Calculated properties

[MACE-MPA-0 (machine-learned potential)] NbAl (space group P4/mmm, #123): elastic stiffness c44 = 102.8 GPa, Poisson's ratio (Hill) = 0.391, aggregate compressional wave velocity VP = 6.521 km/s, polycrystalline shear wave velocity = 2.758 km/s, Debye temperature from elastic constants = 362.0 K
[PBEsol] IrO2, sheet, +1% biaxial strain in its plane: theoretical band gap Eg = 0.00 eV
[PET-OMat-S (machine-learned potential)] TiSn3S4Se4 (space group C2/m, #12), uniaxial ε_[001] = +2.4%, ε⊥ = 0: strain energy = 3.165 meV atom⁻¹, uniaxial stress (tension positive) = 1.626 GPa
[PBEsol] TaN (space group P6_3/mmc, #194): volume per atom = 10.6 Å^3/atom [measured: volume = 9.89 Å³/atom (diffraction)]
[PBEsol] Au2O3 (space group Fdd2, #43), uniaxial strain ε = +0.8% along [001]: volume per atom = 13.2 Å^3/atom [measured: unstrained Au2O3 (Fdd2): volume = 12.95 Å³/atom (diffraction)]
[PBEsol] W2S3Se, sheet, +1.5% biaxial strain in its plane: average distance from each atom to its closest neighbor = 2.427 Å, vertical height h between the lowest and highest atoms = 3.256 Å, distance from tungsten to the closest atom in its first coordination shell = 2.401 Å, longest W bond length in the first coordination shell = 2.533 Å
[PBE] Ag5CuSn2 (space group Pmm2, #25): N(E) within ~0.2 eV of EF = 0.289 states/eV per atom
[mBJ] MgZn3S3Se (space group R3m), +1.5% uniaxial strain along [1-100], other dimensions held: CBM effective mass = 0.27 m_e
[PET-MAD-S 1.6 (machine-learned potential)] GeScInTe4 (space group I-4m2): volume per atom = 30.3 Å^3/atom
[PBE] half-Heusler ZrCoBi, uniaxial strain ε = -1% along [001]: lowest zone-center optical phonon frequency (negative if imaginary) = 170.2 cm⁻¹
[PBEsol] GeZrO3 (space group Amm2, #38) (remark: without LO-TO splitting): highest-frequency Γ mode without LO–TO splitting = 616 cm⁻¹
[PET-OMat-S (machine-learned potential)] SiC (space group Cm, #8): E_f = 0.34 eV atom⁻¹ [measured: SiC (phase not stated): formation enthalpy = -65.3 kJ/mol (298 K, marked uncertain)]